Computed values

| crystal | symmetry | case | observed | functional | remark | volume [Å³ per atom] |
|---|---|---|---|---|---|---|
| Mo₃Au | Pm3̄n, no. 223 | - | - | r²SCAN | - | 15.9 |
| AgCrTeF₂ | P4/mmm, no. 123 | ferromagnetic alignment | - | SCAN+rVV10 | - | 17.5 |
| RhPt₈ | I4/mmm, no. 139 | uniaxial strain ∥ [001]: -0.75% | - | r²SCAN | - | 15.1 |
| C4H20Cl6Ir2O6 | P-1 | - | - | rVV10 | - | 11.1 |
| β-oxygen (O) | - | - | - | r2SCAN+D3(BJ) | doubtful: two programs disagree under rVV10 | 18.2 |
| ordered RuSi₀.₅Ge₀.₅ | Fm3̄m, no. 225 | - | - | r²SCAN | - | 13.0 |
| InNbO₄ | P2/c, no. 13 | uniaxial strain ∥ [010]: +0.5% | unstrained InNbO4 (P2/c): volume = 11.96 Å³/atom (diffraction) | r²SCAN | - | 12.1 |
| Hf2TiSiC4 | P3m1 | P3m1 order with 40% unlike pairs | - | PET-OMat-S (machine-learned potential) | - | 13.9 |
| Pb₂MnMoO₆ | I4/m, no. 87 | - | - | PET-OMat-S (machine-learned potential) | doubtful: it relaxed to a cell whose proportions differ from the given one's by over 8% | 13.5 |
| cubic double perovskite Ba₂BiTaO₆ | - | - | - | r²SCAN | - | 15.9 |
| Li₁₂As₂BiP | Imm2, no. 44 | uniaxial strain ∥ [010]: -2.4% | - | GGA-PBEsol | - | 16.4 |
| TiOF | P4₁2₁2, no. 92 | - | - | GGA-PBEsol | - | 11.3 |
| CsUAuTe₃ | Cmcm, no. 63 | (010) biaxial strain, ε = +2.4% | - | GGA-PBEsol | - | 34.7 |
| UAl2 | Fd-3m | - | - | AM05 | - | 18.2 |
| Mg₃NbAu₄ | P4/mmm, no. 123 | - | - | HSE | - | 17.5 |
| Ag2HgSnSe4 | Pmn21 | -2% uniaxial strain along [001] | unstrained Ag2HgSnSe4 (Pmn21): volume = 27.13 Å³/atom (diffraction) | SOGGA | - | 26.8 |